DFT results

Co$_3$RuCu$_2$Al$_6$ intermetallic [I4mm] | DFT-PBEsol | theoretical band gap 0.0 eV
sodium palladium hydride Na$_2$PdH$_6$ [Fm$\bar{3}$m], (111) surface, 12.5 Å film | WC | ionization potential 5.7 eV
WCr$_4$Ga intermetallic [F$\bar{4}$3m] | HSEsol | electronic DOS in a window of about ±0.4 eV centered on the Fermi energy 0.384 states/eV per atom
Zn$_3$S$_2$Te(10$\bar{1}$0) slab [P6$_3$mc], 10.3 Å film | DFT-PBEsol | γ$_{surf}$ 0.6 J m⁻²
lutetium bismuth oxide Lu$_2$BiO$_2$ [I4/mmm], (101) surface, 10.9 Å film | HSEsol | theoretical band gap 0.0 eV [measured: bulk Lu2BiO2 (ThCr2Si2 type, I4/mmm): band gap 0 eV (a metal, no gap)]
tetragonal Sr2CoMoO6 | DFT-r2SCAN | E$_{form}$ -2.6 eV per atom [measured: formation enthalpy -2423 kJ/mol (powder, 298.15 K, drop solution calorimetry)]
Ti3TaMo8 [Immm] | DFT-PBEsol (remark: without LO-TO splitting) | ω$_{max}$(Γ) 266 cm-1
barium strontium tantalum nitride BaSr$_2$TaN$_3$ [Amm2] | DFT-HSE06 | E$_{form}$ -0.9 eV per atom